Computed values

Crystal	Space group	Case	Theory	Remark	Result	measured
PbCd4Te5 (100) surface	Imm2	9.2 Å thick film	vdW-DF3-opt2	doubtful: it includes the strain energy of another functional's geometry	specific surface energy 0.29 J/m^2	-
TaNb2Mo3 (110) surface	Amm2	7.8 Å thick film	HSE12s	-	electron work function 3.84 eV	-
Ta3Mo (100) surface	I4/mmm	6.9 Å thick film	hybrid DFT (HSE06)	-	electron work function 4.85 eV	-
Sc3IrO6	R-3	V(Ir)× defect (site 1 of 2), 40 atoms per supercell	DFT (r2SCAN)	-	average displacement of first-nearest-neighbor atoms away from the defect site 0.106 Å; maximum host-atom displacement 0.160 Å	-
TaNbMoP3 (010) surface	Amm2	9.8 Å thick film	DFT (r2SCAN)	-	average nearest-neighbor distance ⟨d_NN⟩ 2.480 Å; height difference between the highest and lowest nuclei in the film 8.727 Å; closest atom–atom distance 2.389 Å	-
Nb2Sn (001) surface	I4/mmm	18.1 Å thick film	hybrid DFT (HSE06)	doubtful: it includes the strain energy of another functional's geometry	specific surface energy 3.44 J/m^2	-
Ti2NiZn5	I4/mmm	-	DFT (r2SCAN)	-	wavenumber of the lowest-lying optical phonon at the Brillouin zone centre (negative if imaginary) 120.5 cm^-1	-
HfCoAs	Pnma	H(i)× defect, 24 atoms per supercell	HISS	-	DOS near E_F (about ±0.4 eV) 0.281 states/eV per atom	-
RbBrCl2	P63/mmc	Te(Br) defect, substitution level 1/8	PBEsol+SOC	-	net μ_spin per cell 1.007 μ_B; largest local magnetic moment (spin contribution) 0.429 μ_B; maximum on-site orbital magnetic moment (absolute value) 0.401 μ_B	-
MnCo2Ru3	Amm2	-	SevenNet-l3i5 (machine-learned potential)	-	B_0 161 GPa	-
Mg4AgCu (100) surface	I422	13.0 Å thick film	DFT (PBEsol)	-	electron work function 3.50 eV	-
Ti3GaN (101) surface	P4/mbm	13.5 Å thick film	DFT (r2SCAN)	-	electron work function 3.33 eV	-
cubic perovskite BaMoO3	Pm-3m	Na substituting for Ba, 25% Na	rev-vdW-DF2	-	DOS near E_F (about ±0.4 eV) 0.346 states/eV per atom	-
BaP2O4H4	Ccce	-	r2SCAN+D3(BJ)	doubtful	unit cell dimension b 15.02 Å	a = 6.239, b = 15.584, c = 6.173 Å (296 K, diffraction, on the paper's own axes)
Cu3In	I4/mmm	-	r2SCAN+SOC	-	DOS near E_F (about ±0.2 eV) 0.264 states/eV per atom; mean Fermi speed 12.79 10⁵ m/s	-
Pb2CdSe3	P-3m1	Pb(Cd)× defect, 24 atoms per supercell	hybrid DFT (HSE06)	-	average displacement of first-nearest-neighbor atoms away from the defect site 0.118 Å; maximum host-atom displacement 0.118 Å	-
MgZn4SeS4	Cm	-	DFT (r2SCAN)	-	mean atomic volume 20.7 Å3/atom	-
Sc3S2 (0001) surface	R-3c	5.8 Å thick film	mBEEF	-	computed band gap E_g 0.00 eV	-
IrPdGe2	Pmn21	(010) surface, 11.1 Å film	DFT (PBEsol)	-	DOS near E_F (about ±0.2 eV) 0.515 states/eV per atom	-
ordered PbS0.5Se0.5 (101) surface	I41/amd	10.7 Å thick film	hybrid DFT (HSE06)	-	computed band gap E_g 1.63 eV	bulk PbS0.5Se0.5 (alloy, Fm-3m): band gap 0.33 eV (300 K)
MgTi2Pt2 (100) surface	P4/mbm	7.5 Å thick film	PET-OMAD-S (machine-learned potential)	-	specific surface energy 2.10 J/m^2	-
In2Al3P3As2	Imm2	-	MACE-MPA-0 (machine-learned potential)	-	mean atomic volume 23.9 Å3/atom	-
V4AgTe8	F-43m	-	DFT (PBEsol)	-	C44 17.37 GPa; largest local magnetic moment (spin contribution) 1.580 μ_B; Poisson's ratio (Voigt–Reuss–Hill average) 0.355; polycrystalline longitudinal elastic wave velocity v_l 3.370 km s⁻¹; aggregate shear-wave velocity V_S 1.599 km s⁻¹; Debye temperature derived from elastic moduli 183.6 K	-
LaC8	P6/mmm	-	MACE-MPA-0 (machine-learned potential)	-	B_0 212 GPa	-
MgSc2Pt2	P4/mbm	Pt(i)× defect, 30-atom supercell, referenced to the pure elements	DFT (r2SCAN)	-	formation energy -0.06 eV	-
Ti4Mo3Al9	P4/mmm	W substituting for Ti (site 2 of 3), 1 in 8	DFT (r2SCAN)	-	DOS near E_F (about ±0.4 eV) 0.556 states/eV per atom	-
FeCo4Ni7	P-1	(001) surface, 6.0 Å film	DFT (r2SCAN)	-	DOS near E_F (about ±0.2 eV) 0.888 states/eV per atom; spin polarisation of the electronic states near the Fermi level -67.59 %; largest local magnetic moment (spin contribution) 3.095 μ_B	-
Be3Mn4Si3O12Se	P-43n	-	hybrid DFT (HSE06)	not the ground state	mass density 3.438 g/cm3; average nearest-neighbor distance ⟨d_NN⟩ 1.747 Å; unit-cell parameter a 8.347 Å; average distance from Se to its 4 nearest neighbors 2.571 Å	-
MnIr3Al2	P4/mmm	Sn substituting for Al, 1 in 8	DFT (r2SCAN)	-	DOS near E_F (about ±0.4 eV) 0.262 states/eV per atom; net μ_spin per cell 0.045 μ_B; largest local magnetic moment (spin contribution) 4.034 μ_B	-
WSi2C3	Imm2	-	hybrid DFT (HSE06)	-	computed band gap E_g 0.00 eV	-
Pd3Bi (100) surface	Pmma	7.0 Å thick film	DFT (r2SCAN)	-	average nearest-neighbor distance ⟨d_NN⟩ 2.807 Å; height difference between the highest and lowest nuclei in the film 4.815 Å; closest atom–atom distance 2.791 Å	-
NiAl12	Im-3	-	HSE12s	-	computed band gap E_g 0.00 eV	-